SevenNet-l3i5 (machine-learned potential) run on Sc4CuAgAl2 in P4/mmm finished: mean atomic volume = 19.6 Å³ per atom
GGA-PBEsol run on Zn₇Ag in P-6m2 finished: mean atomic volume = 14.3 Å³ per atom
GGA-PBE run on CoPt₂Ni in Pmmm finished: mean atomic volume = 13.4 Å³ per atom
PET-MAD-S 1.6 (machine-learned potential) run on platinum diantimonide (PtSb₂) in P-3m1 finished: mean atomic volume = 24.2 Å³ per atom; vs expt.: PtSb2 (Pa-3): volume 22.28 Å³/atom (diffraction)